- nickel silver nitride (Ni3AgN) (Pm-3m), -3% biaxial strain in the (001) plane: r2SCAN (remark: without LO-TO splitting) top optical phonon 640 cm-1
- tungsten nitride (WN2) (Fd-3m), +1.2% biaxial strain in the (001) plane: r2SCAN (remark: without LO-TO splitting) top optical phonon 1239 cm-1
- Cu2IrZn intermetallic (P4/mmm): SevenNet-0 (machine-learned potential) (remark: without LO-TO splitting) top optical phonon 227 cm-1
- magnesium cadmium sulfide (MgCdS2) (R3m), at 6 GPa: r2SCAN (remark: without LO-TO splitting) top optical phonon 389 cm-1
- C6N6O3 (P6_3/m), at 1 GPa: r2SCAN+D3(BJ) (remark: without LO-TO splitting) top optical phonon 2270 cm-1
- RhMn intermetallic (Pm-3m), on the lattice of RhGa: r2SCAN (remark: without LO-TO splitting) top optical phonon 242 cm-1
- pyrite-type SnO2, +2.25% shear strain between [110] and [001]: r2SCAN (remark: without LO-TO splitting) top optical phonon 658 cm-1; vs expt.: unstrained SnO2 (rutile, P42/mnm): highest zone-centre phonon = 779.5 cm⁻¹ (powder, 80 K, Raman spectroscopy)
- TlCu2Bi intermetallic (Pmmn): PBEsol (remark: without LO-TO splitting) top optical phonon 202 cm-1
- zinc bismuth titanium oxide (ZnBi2TiO6) (R3): r2SCAN (remark: doubtful: two programs disagree under PBEsol; without LO-TO splitting) top optical phonon 693 cm-1
- Ti2Nb2Ru intermetallic (R-3m): PBEsol (remark: without LO-TO splitting) top optical phonon 272 cm-1
- LaPd4Zn (Cmmm), -1.5% biaxial strain in the (100) plane: PET-OMat-S (machine-learned potential) (remark: without LO-TO splitting) top optical phonon 251 cm-1
- strontium platinum gold nitride (Sr2PtAuN) (P4/mmm): PBEsol (remark: without LO-TO splitting) top optical phonon 817 cm-1
- Na2RaSiS4 (I-42m): r2SCAN+D3(BJ) (remark: without LO-TO splitting) top optical phonon 508 cm-1
- CuIr3 intermetallic (Cmmm), -1.2% uniaxial strain along [100]: r2SCAN (remark: without LO-TO splitting) top optical phonon 225 cm-1
- Hg2Zn3SSe4 (R3m), +3.6% biaxial strain in the (11-20) plane: PBEsol (remark: without LO-TO splitting) top optical phonon 283 cm-1
- magnesium zinc selenide (MgZnSe2) (P-4m2), at 4 GPa: PBEsol (remark: without LO-TO splitting) top optical phonon 331 cm-1
- beryllium silver tin sulfide (BeAg2SnS4) (I-4): r2SCAN (remark: without LO-TO splitting) top optical phonon 504 cm-1
- SOF2 (P1): LDA (remark: without LO-TO splitting) top optical phonon 1237 cm-1
- La6TeS12 (R-3): PET-OMat-S (machine-learned potential) (remark: without LO-TO splitting) top optical phonon 292 cm-1
- Rb2LiIrBr6 (P-3m1): rev-vdW-DF2 (remark: without LO-TO splitting) top optical phonon 297 cm-1
- ScZrN (P-6m2), -0.75% biaxial strain in the (11-20) plane: PET-MAD-S 1.6 (machine-learned potential) (remark: without LO-TO splitting) top optical phonon 551 cm-1
- vanadium platinum carbide (V2PtC) (R3m): PBEsol (remark: without LO-TO splitting) top optical phonon 746 cm-1
- cesium mercury lead selenide (Cs2HgPbSe4) (I-4): PBEsol (remark: without LO-TO splitting) top optical phonon 191 cm-1
- LaY2LuO6 (P3m1), -1.5% biaxial strain in the (0001) plane, other dimensions held: r2SCAN (remark: without LO-TO splitting) top optical phonon 563 cm-1
- HgZn4Te5 (R3m): r2SCAN (remark: without LO-TO splitting) top optical phonon 195 cm-1
- KAsO3 (R-3): r2SCAN (remark: without LO-TO splitting) top optical phonon 743 cm-1
- Y2Cu2GeSn (P-6m2): LDA (remark: without LO-TO splitting) top optical phonon 247 cm-1
- AlIn3P2AsSb (P1), +1% uniaxial strain along [010]: HSE06 (remark: without LO-TO splitting) top optical phonon 406 cm-1
- lead germanide (PbGe) (Cm): PBEsol (remark: without LO-TO splitting) top optical phonon 216 cm-1
- magnesium cadmium molybdenum nitride (MgCdMo2N4) (P-3m1): PET-OMat-S (machine-learned potential) (remark: without LO-TO splitting) top optical phonon 715 cm-1
- Ti4GaSn intermetallic (P-6m2), -4.5% biaxial strain in the (11-20) plane: PBEsol (remark: without LO-TO splitting) top optical phonon 373 cm-1
- Cu2AlGaS4 (I-4): PBEsol (remark: without LO-TO splitting) top optical phonon 431 cm-1